Experimentally, BaTiO3 (P4mm) has a band gap of 3.2 eV (undoped). According to DFT-HSE06, rhombohedral barium metatitanate (+3% [0001] uniaxial strain) has a theoretical bandgap energy of 3.97 eV.
At the MS2 level, columbium carbide (Pm-3m) (lattice parameters set to NbO values) shows a DOS near EF (about ±0.2 eV) of 0.927 states/eV per atom.
At the PET-OMAD-S (machine-learned potential) level, Mo2Nb (P-3m1) shows a volume of 16.0 Å³/atom.
At the MACE-MPA-0 (machine-learned potential) level, AlInP2 (P3m1) (under biaxial strain of +1.6% in the (0001) plane, other dimensions fixed) shows an E_strain of 7.307 meV atom⁻¹ and an average of the two in-plane principal stresses (tension taken as positive) of 3.003 GPa.
According to DFT (LDA), ScLiS2 (R-3m) (pressurized to 4 GPa) has an electron effective mass m* of 0.46 m_0.
According to DFT-PBEsol, VZrB2 (P4/mmm) (lattice parameters set to ZrVC2 values) has a mean distance to the closest neighbouring atom of 2.189 Å and an average B-site bond length (6 nearest neighbors) of 2.212 Å.
According to DFT-PBEsol, Cu2CaSb2 (P-3m1) has a crystal density of 6.145 g/cm3, a mean distance to the closest neighbouring atom of 2.670 Å, a lattice parameter a of 4.393 Å, a unit-cell parameter c of 6.640 Å and an average Cu-site bond length (4 nearest neighbors) of 2.570 Å.
According to DFT-PBEsol, half-Heusler NiTiSi has a lattice parameter a of 5.515 Å, a crystal density of 5.331 g/cm3, a mean distance to the closest neighbouring atom of 2.388 Å, a shortest Ti nearest-neighbour distance of 2.388 Å and a longest Ti bond length in the first coordination shell of 2.388 Å.
Experiment gives CdTe (F-43m) an electron mass of 0.096 m_e (cubic). According to DFT-r2SCAN, sphalerite-type cadmium(II) telluride has an electron effective mass m* of 0.09 m_0.
At the DFT-r2SCAN level, NiCuRu (P3m1) shows a volume of 12.0 Å³/atom.
At the DFT (LDA) level, GaYN2 (P3m1) (remark: doubtful) shows a harmonic average of the effective mass of holes over crystal directions of 5.914 m_0.
At the WC level, osmium (P6_3/mmc) shows a DOS near EF (about ±0.2 eV) of 0.588 states/eV per atom, an orientationally averaged unscreened plasma frequency of 8.607 eV, an intraband plasma energy for polarisation parallel to the basal plane of 8.120 eV, a bare c-axis plasma frequency ωp,c of 9.506 eV, a direction-averaged resistivity scaling figure of merit (ρ0λ) of 5.482 10⁻¹⁶ Ω m² and a basal-plane ρλ of 6.338 10⁻¹⁶ Ω m².
At the DFT-PBEsol level, Pt2LuYSb2 (P-4m2) shows a volume of 22.8 Å³/atom.
According to EAM (force field), NiCuAl2 (R3m) (remark: doubtful: it relaxed to a cell whose proportions differ from the given one's by over 8%) has a C44 of 30.77 GPa, a Hill-averaged Poisson ratio of 0.336, a longitudinal sound velocity vl (polycrystalline) of 4.826 km s⁻¹, a transverse elastic wave velocity in the polycrystal of 2.401 km s⁻¹ and a Debye characteristic temperature from elastic data of 331.9 K.
Measurements on CdSe (P63mc) at ambient pressure find a band gap of 1.8 eV (295 K). At the GLLB-SC level, wurtzite cadmium(II) selenide (P6_3mc) (pressurized to 0.5 GPa) shows a theoretical Eg (direct) of 1.546 eV.
As measured, ZnSe (F-43m) has a shear modulus of 29.1 GPa and a Young's modulus of 70 GPa (polycrystal, CVD). At the Stillinger-Weber (force field) level, wurtzite zinc monoselenide shows a Voigt–Reuss–Hill shear modulus of 27.07 GPa, a Young's modulus E in the Hill approximation of 71.00 GPa, a C11 of 100.5 GPa, a C12 of 45.31 GPa, a C13 of 42.40 GPa and a C33 of 103.2 GPa.